{"compound": "Co₂GeSi", "space_group": "P2₁", "method": "CHGNet 0.3.0 (machine-learned potential)", "volume [Å3/atom]": 11.6}
{"compound": "SnSi2Ge3", "space_group": "P3m1", "method": "AM05+SOC", "DOS near E_F (about ±0.4 eV) [states/eV per atom]": 0.080}
{"compound": "cuprostibite (Cu₂Sb)", "system": "(100) slab, 7.9 Å slab", "method": "vdW-DF2", "work function [eV]": 4.69}
{"compound": "CoReP", "space_group": "Pnma", "system": "(010) slab, 7.6 Å slab", "method": "MACE-MPA-0 (machine-learned potential)", "surface energy per unit area [J/m²]": 2.39}
{"compound": "AlGaSb₂", "space_group": "R3m", "system": "(11-20) slab, 8.7 Å slab", "method": "DFT (PBEsol)", "electron affinity (EA) [eV]": 4.13}
{"compound": "Mo₂W₂S₅Se₃", "system": "freestanding sheet", "method": "r2SCAN meta-GGA", "remark": "doubtful", "E_vac − E_VBM [eV]": 5.51}
{"compound": "Cd₄CsP₃", "space_group": "R-3m", "system": "(11-20) slab, 6.5 Å slab", "method": "r2SCAN meta-GGA", "calculated E_g [eV]": 0.54}
{"compound": "GaAlO₃", "space_group": "R3c", "method": "B3LYP", "calculated E_g [eV]": 6.13, "experimental value": "GaAlO3 (alloy, R-3c): band gap 6.45 eV (film, XPS energy-loss onset)"}
{"compound": "Pb₅S₄Se", "space_group": "R-3m", "system": "(11-20) slab, 8.4 Å slab", "method": "DFT (PBEsol)", "E_vac − E_VBM [eV]": 4.64}
{"compound": "diamond-cubic Ge", "space_group": "Fd-3m", "system": "substitutional phosphorus atom, 1 out of 54", "method": "DFT (PBE)", "lattice parameter a [Å]": 5.772, "average of the 4 shortest interatomic distances from the doping site [Å]": 2.474, "ΔV_atom/V_atom [%]": 0.196}
{"compound": "Sc₂Te₃", "space_group": "R-3m", "system": "freestanding sheet, 3 monolayers", "method": "vdW-DF-cx", "direction-averaged hole mass m_h (harmonic mean) [m_e]": 0.163}
{"compound": "YAlO3", "space_group": "R-3c", "system": "(11-20) surface, 7.9 Å film", "method": "DFT (PBEsol)", "surface energy per unit area [J/m²]": 1.44}
{"compound": "Pt₃Sc₂Si₂", "space_group": "Pbam", "system": "(010) slab, 13.0 Å slab", "method": "r2SCAN+rVV10", "work function [eV]": 3.73}
{"compound": "chalcopyrite CuAlSe2", "space_group": "I-42d", "system": "neutral Al interstitial, 32-atom cell, from the pure elements", "method": "PBE+D3(BJ)", "remark": "doubtful: it includes the strain energy of another functional's geometry", "energy of formation [eV]": 2.85}
{"compound": "W₄Ge₃Si₅", "space_group": "Amm2", "system": "neutral missing silicon atom (next to 1 Ge, 4 Si and 5 W), 24-atom supercell, referenced to the pure elements", "method": "BLYP", "remark": "doubtful: it includes the strain energy of another functional's geometry", "energy of formation [eV]": 0.95}
{"compound": "Sn₂Zn₂GeO₈", "space_group": "C2/m", "method": "MACE-MPA-0 (machine-learned potential)", "bulk modulus B_0 [GPa]": 56}
{"compound": "ZnAg₃", "space_group": "Pm-3m", "system": "neutral missing silver atom, 32 atoms per supercell", "method": "DFT (PBEsol)", "mean outward displacement of first-shell atoms from the defect site [Å]": -0.049, "greatest distance moved by any host atom [Å]": 0.070}
{"compound": "Ti₂HfN₃", "space_group": "Immm", "system": "(001) slab, 13.7 Å slab", "method": "DFT (PBEsol)", "surface energy per unit area [J/m²]": 2.95}
{"compound": "IrCo₃", "space_group": "Pm-3m", "method": "DFT (PBE)", "remark": "doubtful", "volume [Å3/atom]": 12.0}
{"compound": "Mn₂LiNaO₄", "space_group": "Pmm2", "method": "DFT (PBEsol)", "largest local magnetic moment (spin contribution) [μ_B]": 3.600}
{"compound": "ZnSnO3", "space_group": "C2/m", "system": "(100) surface, 19.0 Å film", "method": "PBE+D3(BJ)", "electron affinity (EA) [eV]": 5.53}
{"compound": "orthorhombic SnPd", "system": "(001) slab, 12.6 Å slab", "method": "r2SCAN meta-GGA", "surface energy per unit area [J/m²]": 1.08}
{"compound": "ZnPdTi₂", "space_group": "P4/mmm", "system": "(110) slab, 6.8 Å slab", "method": "DFT (PBEsol)", "⟨d_NN⟩ [Å]": 2.638, "geometric slab thickness excluding atomic radii [Å]": 4.998, "minimum atomic pair distance r_min [Å]": 2.610}
{"compound": "In₃P₂As", "space_group": "C222", "system": "neutral indium interstitial, 24-atom supercell, referenced to the pure elements", "method": "AM05", "remark": "doubtful: it includes the strain energy of another functional's geometry", "energy of formation [eV]": 2.55}
{"compound": "MoWSe₃Te", "space_group": "C2/m", "system": "freestanding sheet, 2 monolayers", "method": "HSE06 hybrid DFT", "calculated E_g^dir [eV]": 1.690}
{"compound": "MgSr₂H₆", "space_group": "P-3m1", "system": "neutral missing strontium atom, 27-atom supercell, referenced to the pure elements", "method": "PBE+D3(BJ)", "remark": "doubtful: it includes the strain energy of another functional's geometry", "energy of formation [eV]": 6.17}
{"compound": "3R-MoSe₂", "space_group": "R3m", "method": "r2SCAN+D3(BJ)", "electron effective mass [m_e]": 0.61, "experimental value": "MoSe2 (P63/mmc): electron mass 0.8 m_e (monolayer)"}
{"compound": "ZnCd₃Se₂Te₂", "space_group": "P3m1", "system": "copper on the zinc site, 1 out of 4", "method": "r2SCAN meta-GGA", "lattice parameter a [Å]": 4.377, "unit-cell parameter c [Å]": 14.53, "average of the 4 shortest interatomic distances from the doping site [Å]": 2.546, "ΔV_atom/V_atom [%]": -0.856}
{"compound": "HInO₂", "space_group": "Pmn2₁", "system": "(100) slab, 9.9 Å slab", "method": "DFT (PBE)", "remark": "doubtful: it includes the strain energy of another functional's geometry", "surface energy per unit area [J/m²]": 1.07}
{"compound": "Ti₃ScN₄", "space_group": "Cmmm", "system": "carbon on the nitrogen site (next to 1 Sc and 5 Ti), 12.5% C substitution", "method": "RPBE", "DOS near E_F (about ±0.4 eV) [states/eV per atom]": 0.338}
{"compound": "Ga₂InSc₃N₆", "space_group": "C2/m", "method": "DFT (PBE)", "Voigt–Reuss–Hill shear modulus [GPa]": 120.6, "modulus of elasticity (Hill average) [GPa]": 296.9, "highest phonon frequency at q = 0 for the cell used in the calculation [1/cm]": 571.5}
{"compound": "Ga₅InAs₆", "space_group": "Cm", "method": "DFT (PBE)", "volume [Å3/atom]": 24.9}